According to HSE06, Ta6V2Pd (space group Immm) has a volume per atom of 16.6 Å³/atom. At the r²SCAN level, KSrSb (space group #194) shows a volume per atom of 35.3 Å³/atom. According to LDA, UCuSb₂ (space group #129) has a volume per atom of 20.9 Å³/atom. According to PBEsol, In₄PAsBiSb (space group #6) has a volume per atom of 31.3 Å³/atom. According to PBEsol, YSc₂Hf₃CN₅ (space group #8) has a volume per atom of 11.9 Å³/atom. At the PBEsol level, Ir₂CoZn (space group #160) shows a volume per atom of 13.1 Å³/atom. According to r²SCAN, VCr₃Fe₅ (space group #44) (remark: doubtful) has a volume per atom of 11.9 Å³/atom. At the PBEsol level, LaLu3Te2SeS (space group Pm) shows a volume per atom of 24.6 Å³/atom. Experimentally, InSb (F-43m) has a volume of 34.12 Å³/atom (diffraction). According to PBEsol, InSb has a volume per atom of 34.7 Å³/atom. According to PET-MAD-S 1.6 (machine-learned potential), PdTl₂Cl₆ (space group #225) has a volume per atom of 26.0 Å³/atom. According to r²SCAN, Ca₂PBr (space group #166) has a volume per atom of 27.2 Å³/atom. At the HSE12 level, Co₆Zn₂CdSi₃ (space group #65) shows a volume per atom of 11.3 Å³/atom.